Simulation summary

La₄Os₆O₁₉ (No. 197) / DFT (r2SCAN) / incompressibility: 144 GPa
CdSb₂ (No. 164) / r2SCAN+D4 / incompressibility: 47 GPa
Cu2ZnIn2S5 (Cm) / DFT (r2SCAN) / incompressibility: 74 GPa
FeIrO₄ (No. 65) / DFT (r2SCAN) / incompressibility: 217 GPa
HfZr₄C₅ (No. 166) / DFT (r2SCAN) / incompressibility: 234 GPa
LaB₂O₄Cl (No. 2) / r2SCAN+rVV10 / incompressibility: 83 GPa
Cr₄GaAlC₂ (No. 187) / DFT (r2SCAN) / incompressibility: 166 GPa
HfTiN₂ (No. 123) / r2SCAN+rVV10 / incompressibility: 288 GPa
Ag₂CuGaO₄ (No. 10) / r2SCAN+U / incompressibility: 155 GPa
Mn₃Nb₆O₁₁ (No. 164) / DFT (r2SCAN) / incompressibility: 196 GPa
Cu₃AsSe₄ (No. 121) / r2SCAN+rVV10 / incompressibility: 72 GPa
dinickel boride (Ni₂B) (No. 62) / DFT (r2SCAN) / incompressibility: 272 GPa; vs experiment: Ni2B (I4/mcm): bulk modulus 236.8 GPa (powder, high-pressure X-ray diffraction)